DFT results

Crystal	Symmetry	Case	measured	Theory	Remark	Result
AgCl6LiTc	R3, no. 146	Zn-for-Li substitution, 1-in-4 replacement	-	PBEsol	doubtful	density of states N(E) averaged over approximately EF ± 0.4 eV 0.805 states/eV per atom
skutterudite cobalt triphosphide	-	Cu-for-Co substitution, 1-in-8 replacement	-	revPBE	-	density of states N(E) averaged over approximately EF ± 0.4 eV 0.200 states/eV per atom
PtTi2V	Fm-3m, no. 225	neutral Pt vacancy, 32-atom simulation cell	-	RPBE	-	density of states N(E) averaged over approximately EF ± 0.4 eV 0.959 states/eV per atom; spin polarisation in the vicinity of the Fermi level -44.39 %; net spin magnetisation per cell 10.32 μ_B; maximum local spin moment 1.728 μ_B
LaMg4Si3	P4/mmm	neutral Si vacancy (9-fold site), 32-atom cell	-	PBEsol	-	density of states N(E) averaged over approximately EF ± 0.4 eV 0.351 states/eV per atom
BCo4Y	P6/mmm, no. 191	-	ordered moment 0.6 μB (powder, for Co, neutron diffraction)	r2SCAN	-	density of states N(E) averaged over approximately EF ± 0.4 eV 0.866 states/eV per atom; spin polarisation in the vicinity of the Fermi level -60.46 %; maximum local spin moment 1.859 μ_B
CdLi2Pd	Fm-3m, no. 225	Ga-for-Pd substitution, 1-in-8 replacement	-	r2SCAN	-	density of states N(E) averaged over approximately EF ± 0.4 eV 0.296 states/eV per atom
AsIn3NP	P3m1, no. 156	neutral P vacancy, 24-atom simulation cell	-	r2SCAN	-	density of states N(E) averaged over approximately EF ± 0.4 eV 0.180 states/eV per atom
NbRu6Ti5	I4/mmm, no. 139	Hf-for-Ti substitution (site 3 of 3), x_Hf = 10%	-	TPSS	-	density of states N(E) averaged over approximately EF ± 0.4 eV 0.530 states/eV per atom
ordered TiGaSn0.5Ge0.5	P4mm, no. 99	Cd-for-Sn substitution, 1-in-4 replacement	-	optB88-vdW	-	density of states N(E) averaged over approximately EF ± 0.4 eV 0.629 states/eV per atom
Co10Fe2Mn2NiPd	I4/mmm, no. 139	-	-	LDA (VWN)	-	density of states N(E) averaged over approximately EF ± 0.4 eV 1.498 states/eV per atom; spin polarisation in the vicinity of the Fermi level 2.97 %; maximum local spin moment 2.635 μ_B
Au2CaCd	Fm-3m, no. 225	Li-for-Au substitution, 1-in-16 replacement	-	LDA	-	density of states N(E) averaged over approximately EF ± 0.4 eV 0.381 states/eV per atom
BNaPt3	P6/mmm, no. 191	-	-	LDA	-	density of states N(E) averaged over approximately EF ± 0.4 eV 0.292 states/eV per atom
Ge2IrPt(100) slab	Pmn21, no. 31	thickness t = 5.5 Å	-	rev-vdW-DF2	-	density of states N(E) averaged over approximately EF ± 0.4 eV 0.459 states/eV per atom
AsGePZn	R3m, no. 160	Al-for-Zn substitution, 1-in-7 replacement	-	LDA	-	density of states N(E) averaged over approximately EF ± 0.4 eV 0.226 states/eV per atom
CSi7	P1, no. 1	neutral Si antisite on the C site, (001) biaxial strain ε = -0.75% (indexed on the ordered crystal's axes), 32 atoms per cell	-	r2SCAN	-	density of states N(E) averaged over approximately EF ± 0.4 eV 0.041 states/eV per atom
ordered Zr0.75Ti0.25N	P4/mmm, no. 123	(001) biaxial strain, ε∥ = +0.75%	-	PBEsol	-	density of states N(E) averaged over approximately EF ± 0.4 eV 0.391 states/eV per atom
Nb2Ti2CN3	Cmmm	neutral N vacancy (next to 2 Nb and 4 Ti), 32-atom cell	-	r2SCAN	-	density of states N(E) averaged over approximately EF ± 0.4 eV 0.358 states/eV per atom
Al5Ta3	P4/mmm, no. 123	Si-for-Al substitution (next to 6 Al and 6 Ta), 1-in-20 replacement	-	PBE	-	density of states N(E) averaged over approximately EF ± 0.4 eV 0.459 states/eV per atom
C3W2Zr2	R3m, no. 160	-	-	LDA	-	density of states N(E) averaged over approximately EF ± 0.4 eV 0.382 states/eV per atom
In3N4Y	Pm-3m, no. 221	C-for-N substitution (next to 6 In), x_C = 25%	-	PBE	-	density of states N(E) averaged over approximately EF ± 0.4 eV 0.380 states/eV per atom
iron monoboride	Cmcm, no. 63	-	FeB (Pnma): ordered moment 1.1 μB (for Fe, 4 K, magnetisation)	PBEsol	-	density of states N(E) averaged over approximately EF ± 0.4 eV 0.781 states/eV per atom; spin polarisation in the vicinity of the Fermi level -50.73 %; maximum local spin moment 1.187 μ_B
ordered Sn0.25Si0.75	P21/m, no. 11	Bi-for-Sn substitution, 1-in-8 replacement	-	PBE	-	density of states N(E) averaged over approximately EF ± 0.4 eV 0.223 states/eV per atom
BiRh2	Fm-3m, no. 225	Pb-for-Bi substitution, 1-in-8 replacement	-	r2SCAN	-	density of states N(E) averaged over approximately EF ± 0.4 eV 0.530 states/eV per atom
VMo3N4	P-3m1	neutral Mo vacancy (site 1 of 2), 32-atom cell	-	PBE	-	density of states N(E) averaged over approximately EF ± 0.4 eV 0.452 states/eV per atom
LaB12	Fm-3m	N substituting for B, 2.08% N	-	r2SCAN	-	density of states N(E) averaged over approximately EF ± 0.4 eV 0.093 states/eV per atom
MoTi	Pm-3m	-	-	PBEsol	-	density of states N(E) averaged over approximately EF ± 0.4 eV 1.434 states/eV per atom
PtSeS	P3m1	-	-	vdW-DF-cx	-	density of states N(E) averaged over approximately EF ± 0.4 eV 0.133 states/eV per atom
TaWS4	P-6m2	under +1% of biaxial strain in the (0001) plane	-	PBE	-	density of states N(E) averaged over approximately EF ± 0.4 eV 0.331 states/eV per atom
N2NbV	P-6m2, no. 187	Zr-for-Nb substitution, x_Zr = 25%	-	PBEsol	doubtful	density of states N(E) averaged over approximately EF ± 0.4 eV 0.297 states/eV per atom
ordered Sn0.125Si0.375Ge0.5	P3m1, no. 156	P-for-Ge substitution (site 2 of 4), 1-in-16 replacement	-	LDA	-	density of states N(E) averaged over approximately EF ± 0.4 eV 0.137 states/eV per atom
HfTaNbC3	I4mm	-	-	PBEsol	-	density of states N(E) averaged over approximately EF ± 0.4 eV 0.317 states/eV per atom
Si4TaW	C2/m, no. 12	Ti-for-Ta substitution, 1-in-6 replacement	-	PBE	-	density of states N(E) averaged over approximately EF ± 0.4 eV 0.261 states/eV per atom